Calculated properties

1. spinel Rb₂HgC₄N₄, B substitutional on C (B_C), substituted fraction x = 1/16: DD-r2SCANH theoretical HOMO-LUMO energy gap ΔE_HL 4.764 eV, net magnetic moment of the simulation cell (spin only) 1 Bohr magnetons, largest on-site spin moment 0.370 Bohr magnetons
2. intermetallic TiRhCu₄ in No. 216, neutral Rh vacancy (V_Rh), vs. pure elements, 24 atoms/cell: r2SCAN E_form 2.58 eV
3. BaSr₃Cu₂As₂O₂ in No. 6: r2SCAN+rVV10 hole conductivity effective mass (directional harmonic mean) 0.337 m₀, E_mix (ref. Ba₂CuAsO and Sr₂CuAsO, both P21/m) 18.08 meV per atom
4. strontium thallium tin chloride (SrTl₂SnCl₆) in No. 146, In substitutional on Tl (In_Tl) (site 2 of 2), substituted fraction x = 1/8: PBEsol theoretical max. energy gap near E_F 3.200 eV, theoretical HOMO-LUMO energy gap ΔE_HL 3.200 eV
5. Ca2Pd3Sb2 in C2/m, (100) surface, 9.9 Å film: HSE06 electronic density of states near the Fermi level (within about 0.2 eV) 0.405 states/eV per atom
6. Hg₂Zn₃CdS₂Se₄ in No. 1: HSE06 theoretical density 6.064 g cm⁻³, average nearest-neighbor distance ⟨d_NN⟩ 2.448 angstrom, unit cell dimension a 7.140 angstrom, b-axis length 7.153 angstrom, unit cell dimension c 7.152 angstrom, average distance d_avg from Zn to the 4 nearest atoms 2.444 angstrom
7. Cu9AlIn2 in Immm: PBEsol volume per atom 13.1 Å³/atom
8. Zr₈NO₂ in No. 164: SevenNet-0 (machine-learned potential) minimum optical phonon frequency ω_min at the Γ point (imaginary modes negative) 37.64 cm-1
9. WPt2Ge3 in Pmc21, neutral Ge interstitial, 24-atom cell, from the pure elements: SevenNet-0 (machine-learned potential) E_form 1.96 eV
10. titanium tin carbide (Ti₃SnC) in No. 63, neutral Ti vacancy (V_Ti) (15-fold site), periodic cell with 30 atoms: HSE06 electronic density of states near the Fermi level (within about 0.4 eV) 0.506 states/eV per atom
11. intermetallic Ag₃CuAl₂ (110) surface in No. 99, 6.4 Å thick film: r2SCAN electronic density of states near the Fermi level (within about 0.2 eV) 0.331 states/eV per atom
12. calcium platinum copper phosphide (Ca₂Pt₇CuP₃) in No. 119, neutral P vacancy (V_P) (5-fold site), periodic cell with 26 atoms: HSE06 (remark: doubtful: the cell's symmetry or starting geometry may have kept it from a lower structure) electronic density of states near the Fermi level (within about 0.4 eV) 0.381 states/eV per atom
13. niobium sulfide (Nb₃S₄) in No. 176, Mo substitutional on Nb (Mo_Nb), substituted fraction x = 1/12: r2SCAN+SOC electronic density of states near the Fermi level (within about 0.4 eV) 0.362 states/eV per atom
14. SrB₂PbO₆ in No. 148: HSE06 theoretical HOMO-LUMO energy gap ΔE_HL 3.588 eV
15. aluminum orthoarsenate in No. 4: PBEsol (remark: doubtful) hole conductivity effective mass (directional harmonic mean) 3.334 m₀
16. PoGa₂Se₄ (100) surface in No. 87, 7.5 Å thick film: N12-SX E_vac − E_CBM 3.76 eV
17. Pb₄SSeTe₂ (010) surface in No. 12, 8.8 Å thick film: r2SCAN average nearest-neighbor distance ⟨d_NN⟩ 2.868 angstrom, vertical distance between the film's topmost and bottommost nuclei 6.979 angstrom, shortest nearest-neighbor distance 2.738 angstrom
18. zirconium platinum germanide (Zr₂PtGe) in No. 11: MS0 theoretical electronic band gap 0.00 eV
19. ZnV2O6 in Amm2, (110) surface, 7.4 Å film: MACE-MPA-0 (machine-learned potential) surface energy 0.36 J/m²
20. scandium sesquitelluride in No. 71, neutral F interstitial (Fᵢ), Te-rich environment, 45 atoms per supercell: GAM (remark: doubtful: it includes the strain energy of another functional's geometry) E_form -2.56 eV
21. elemental manganese (0001) surface in No. 166, 9.9 Å thick film: PBEsol workfunction 5.11 eV [measured: Mn (I-43m): work function 3.8 eV (photoelectric)]
22. FeZn2 in I41/amd, (001) surface, 21.8 Å film: WC (remark: doubtful: it includes the strain energy of another functional's geometry) surface energy 2.43 J/m²
23. intermetallic Mn₃PtNi₄ in No. 12: r2SCAN total magnetic moment per atom 1.83 μ_B/atom
24. barium nickel germanide (BaNiGe₃) in No. 42: PBEsol volume per atom 19.7 Å³/atom
25. cubic trimagnesium dinitride, Na substitutional on Mg (Na_Mg), substituted fraction x = 1/24: M08-SO (remark: doubtful) theoretical max. energy gap near E_F 3.181 eV [measured: undoped Mg3N2 (Ia-3): band gap 2.8 eV]
26. In₅AsSb₄ (010) surface in No. 8, 9.1 Å thick film: LDA theoretical electronic band gap 0.77 eV
27. dimanganese boride in No. 140, S substitutional on B (S_B), substituted fraction x = 1/8: LDA electronic density of states near the Fermi level (within about 0.4 eV) 1.088 states/eV per atom
28. Al₃PAs₂ (100) surface in No. 5, 5.9 Å thick film: optPBE-vdW ionization potential (IP) 5.51 eV
29. AuSn2Bi in R3m, (11-20) surface, 6.4 Å film: PBEsol workfunction 4.05 eV
30. Ir3PtGe4 in Pm: r2SCAN unit cell dimension a 5.573 angstrom, b-axis length 3.595 angstrom, unit cell dimension c 6.297 angstrom
31. SrCaAg in C2/m, (001) surface, 21.7 Å film: PBEsol+D3(BJ) electronic density of states near the Fermi level (within about 0.2 eV) 0.802 states/eV per atom
32. Hg4Zn6SeSTe8 in Cm: PBEsol volume per atom 29.0 Å³/atom